Simulation summary

NiCo (P2/m) by r²SCAN+rVV10 (remark: doubtful: it includes the strain energy of another functional's geometry) => E_form -0.01 eV per atom
Sn6Se5 (C2/m) by DFT (r2SCAN) => E_form -0.26 eV per atom
Be2Si2PAs3 (C2) by hybrid DFT (HSE06) (remark: doubtful: it includes the strain energy of another functional's geometry) => E_form -0.34 eV per atom
Li6Ac2AsP3 (Cm) by DFT (r2SCAN) => E_form -1.13 eV per atom
SrCaAs2P4 (P1) by DFT-PBEsol => E_form -0.60 eV per atom
BaCaF2 (R-3m) by r²SCAN+rVV10+SOC => E_form -3.15 eV per atom
CdCN2 (R-3m) by r²SCAN+D3(BJ) => E_form -0.06 eV per atom
Zn3CuS4 (P-43m) by DFT (LDA) => E_form -0.67 eV per atom
Ag4AlGa3Se8 (P1) by hybrid DFT (HSE06) => E_form -0.62 eV per atom
MoGe2 (P6222) by PET-OMat-S (machine-learned potential) => E_form -0.08 eV per atom
BaSr2In3Sn3H3 (R3) by hybrid DFT (HSE06) => E_form -0.46 eV per atom
Nb5Ga3 (I4/mcm) by hybrid DFT (HSE06) (remark: doubtful: it includes the strain energy of another functional's geometry) => E_form -0.44 eV per atom; vs experiment: formation enthalpy = -212 kJ/mol (powder, high-temperature direct synthesis calorimetry)
Ti2V4MoWSi4 (Cm) by BEEF-vdW => E_form -0.25 eV per atom
chalcopyrite ZnSiAs2 (I-42d) by vdW-DF2 (remark: doubtful: it includes the strain energy of another functional's geometry) => E_form -0.10 eV per atom; vs experiment: formation enthalpy = -92.9 kJ/mol
TiGa2F8 (C2/m) by hybrid DFT (HSE06) => E_form -2.93 eV per atom
Al2Se3 (P3m1) by rVV10 => E_form -0.81 eV per atom; vs experiment: Al2Se3 (phase not stated): formation enthalpy = -542.7 kJ/mol (298 K)
Fe4Pt5Ni (P4/mmm) by DFT-PBEsol => E_form -0.18 eV per atom
MgCd2Se3 (C2) by hybrid DFT (HSE06) => E_form -0.86 eV per atom
TaMo5Pt10 (Immm) by DFT-PBEsol => E_form -0.27 eV per atom
TiNbVIr (F-43m) by SOGGA (remark: doubtful: it includes the strain energy of another functional's geometry) => E_form -0.46 eV per atom
Ru3Rh2CoAl6 (Immm) by r²SCAN+rVV10 => E_form -0.87 eV per atom
SiO2 (Ibam) by DFT-PBEsol => E_form -2.77 eV per atom; vs experiment: SiO2 (α-tridymite): formation enthalpy = -909.06 kJ/mol (298 K)
Ba4SbAs3 (P1) by vdW-DF-cx (remark: doubtful: it includes the strain energy of another functional's geometry) => E_form -1.13 eV per atom
Sr5Ca2 (C2/c) by SOGGA (remark: doubtful: it includes the strain energy of another functional's geometry) => E_form 0.02 eV per atom
RuSn (Pm-3m) by PET-MAD-S 1.6+D3(BJ) (machine-learned potential) => E_form -0.12 eV per atom
MnSeF (P3m1) by DFT (r2SCAN) (remark: doubtful: it includes the strain energy of another functional's geometry) => E_form -1.57 eV per atom
BaIr2BAs (I4mm) by MS-PBEl (remark: doubtful: it includes the strain energy of another functional's geometry) => E_form -0.55 eV per atom
Hf3SnSe6Te2 (Cm), two-dimensional crystal, 1L by rev-vdW-DF2 (remark: doubtful: it includes the strain energy of another functional's geometry) => E_form -0.91 eV per atom
TiNbMoCo (Imm2) by hybrid DFT (HSE06) (remark: doubtful: it includes the strain energy of another functional's geometry) => E_form 0.14 eV per atom
NaScS2 (R-3m) by r²SCAN+rVV10 => E_form -2.10 eV per atom
Ag4Ga4Se7S (P1) by DFT-PBEsol => E_form -0.42 eV per atom
Mn3Fe8Si5 (Pm-3m) by optB86b-vdW (remark: doubtful: it includes the strain energy of another functional's geometry) => E_form -0.41 eV per atom